Ni2AgCuAl6 [P3m1] was studied in TASK, where its theoretical bandgap energy equals 0.0 eV.
Within rev-vdW-DF2, hexagonal Hf1 S4 W1 [P-6m2] (constrained to the WMoS4 lattice) is found to have a DOS near EF (about ±0.2 eV) of 0.167 states/eV per atom, an isotropic shear modulus μ (Hill approximation) of 23.32 GPa, a polycrystalline Young's modulus (Hill) of 63.21 GPa, an elastic tensor component C11 of 207.0 GPa, an elastic tensor component C12 of 108.0 GPa and an elastic tensor component C13 of 22.00 GPa.
WC-type molybdenum monocarbide (uniaxially strained by +2% along [1-100]) was studied in MACE-MPA-0 (machine-learned potential), where its energy relative to the unstrained structure equals 5.110 meV per atom and its uniaxial tensile stress (negative in compression) equals 7.972 GPa.
WNi4Al3 [I4/mmm] (-1% uniaxial strain along [001]) was studied in EAM (force field), where its mean atomic volume equals 14 Å³/atom.
Within SCAN+rVV10, monoclinic C10 F4 N4 S4 [P2_1/c] (remark: doubtful) is found to have a hole conductivity effective mass (directional harmonic mean) of 2.119 mₑ.
Within PBEsol, Hf2Zr2CN3 [P3m1] (+1.5% biaxial strain in the (0001) plane) is found to have a mean atomic volume of 12 Å³/atom.
Within r²SCAN, tetragonal Fe2 Ge1 Sb1 Zr2 [I-42d] (ferromagnetic (001) sheets with alternating magnetization) is found to have a magnetic moment of 0.0 Bohr magnetons per atom.
cubic Ga1 Hg1 Ir2 [Fm-3m] was studied in r²SCAN, where its bulk modulus B equals 218 GPa.
trigonal As2 B7 In1 P6 [P3m1] was studied in MACE-MPA-0 (machine-learned potential), where its formation enthalpy equals -0.2 eV atom⁻¹.
Within SevenNet-l3i5 (machine-learned potential), tetragonal Bi1 Pd1 Rh1 [P4/nmm] is found to have a mean atomic volume of 19 Å³/atom.
Within r²SCAN, monoclinic Cs1 Cu2 Rb3 Sn2 [Pm] is found to have a DOS near EF (about ±0.2 eV) of 0.676 states/eV per atom.
orthorhombic Co2 Rh3 V3 [Immm] was studied in r²SCAN (remark: doubtful: it includes the strain energy of another functional's geometry), where its formation enthalpy equals -0.2 eV atom⁻¹.
tetragonal Mo1 U2 [I4/mmm] was studied in HSE06, where its theoretical bandgap energy equals 0.0 eV.
Within MN15-L, orthorhombic Co1 Si1 Ti1 [Pnma] (under an applied pressure of 8 GPa) is found to have a DOS near EF (about ±0.4 eV) of 0.676 states/eV per atom.
Within PET-MAD-S 1.6 (machine-learned potential), tetragonal Cu5 Sn4 [I4/mmm] is found to have a lowest zone-centre optic mode frequency (negative when imaginary) of -73.38 cm⁻¹.
trigonal Hf2 Se6 Te1 [P-31m] was studied in LDA, where its me* equals 0.73 mₑ.
Within r²SCAN, orthorhombic Bi1 La2 O4 Te2 Y1 [Amm2] (uniaxially strained by -3% along [010]) is found to have a mean atomic volume of 21 Å³/atom.
Within HSE06, tetragonal Bi2 Sc2 Se1 Te1 [P4mm] (+2% biaxial strain in (100), no Poisson relaxation) is found to have an energy relative to the unstrained structure of 8.718 meV per atom and an avg. in-plane stress (+ = tension) of 2.526 GPa.
SrLaAsSe [P21/m] was studied in PET-MAD-S 1.6+D3(BJ) (machine-learned potential), where its energy per atom referenced to the R3m atomic arrangement equals -1.247 meV per atom.
CSe2 [P42/mnm] (started as P41212) was studied in LDA, where its mean atomic volume equals 26 Å³/atom.
monoclinic N2 Sn3 Zr6 [C2/m] was studied in r²SCAN, where its avg. NN distance at the Sn site (6 neighbors) equals 3.093 angstrom.
Within MACE-MPA-0 (machine-learned potential), cubic potassium hexabromoosmate (K2OsBr6) [Fm-3m] (uniaxially strained by -1% along [111]) is found to have a mean atomic volume of 34 Å³/atom. Experiment gives unstrained K2OsBr6 (Fm-3m) a volume of 30.35 Å³/atom (diffraction).
Within rVV10, As [Pm-3m] is found to have a mean atomic volume of 21 Å³/atom. In the lab, As (R-3m) shows a volume of 21.52 Å³/atom (299 K, diffraction).
Within PBEsol, monoclinic C2 Co1 Mn1 [Pm] is found to have a formation enthalpy of 0.4 eV atom⁻¹.
tetragonal Al4 As4 B1 Sb1 [I-4m2] was studied in PET-OMat-S (machine-learned potential), where its formation enthalpy equals -0.2 eV atom⁻¹.
HfS2 [P63/mmc] was studied in rev-vdW-DF2, where its ΔE relative to Fd-3m equals 208.7 meV per atom.
tetragonal Ir1 Mg2 Pt9 [P4/mmm] was studied in PBEsol, where its DOS near EF (about ±0.4 eV) equals 0.950 states/eV per atom, its DOS spin polarization near EF equals -0.20 %, its isotropic shear modulus μ (Hill approximation) equals 95.89 GPa, its polycrystalline Young's modulus (Hill) equals 253.7 GPa, its elastic tensor component C11 equals 331.5 GPa and its elastic tensor component C12 equals 194.8 GPa.
Within optB88-vdW, monoclinic Cu1 O8 P2 Sr2 [C2/m] (remark: doubtful) is found to have a formation enthalpy of -2.6 eV atom⁻¹.
monoclinic Hg2 Mg2 S7 Zn3 [Cm] was studied in r²SCAN, where its ρ equals 4.671 g/cm^3, its ⟨dNN⟩ equals 2.378 angstrom, its a-axis lattice constant equals 28.43 angstrom, its length of lattice vector b equals 3.954 angstrom, its lattice constant c equals 5.612 angstrom and its interaxial angle β in the conventional cell equals 101.2 degrees.
Within r²SCAN, cubic In1 Ni3 [Pm-3m] ([110]–[001] shear strain: +3.6%) is found to have a ⟨dNN⟩ of 2.582 angstrom, a minimum first-shell coordination distance d_min of Ni of 2.582 angstrom and a longest center-to-vertex distance in the Ni coordination polyhedron of 2.649 angstrom.
Y2Al3Si2 [C2/m] (-1.2% biaxial strain in the (100) plane) was studied in r²SCAN, where its a-axis lattice constant equals 10.21 angstrom, its length of lattice vector b equals 3.992 angstrom, its lattice constant c equals 6.533 angstrom, its ρ equals 3.999 g/cm^3, its ⟨dNN⟩ equals 2.626 angstrom and its minimum first-shell coordination distance d_min of Si equals 2.370 angstrom. Experimentally, Y2Al3Si2 (C2/m) has a = 10.22, b = 4.035, c = 6.617 Å (X-ray diffraction, on the paper's own axes).
alpha-tin selenide was studied in GW (G₀W₀@PBEsol), where its theoretical bandgap energy equals 0.7 eV. When it is measured, the band gap is 0.88 eV (B29).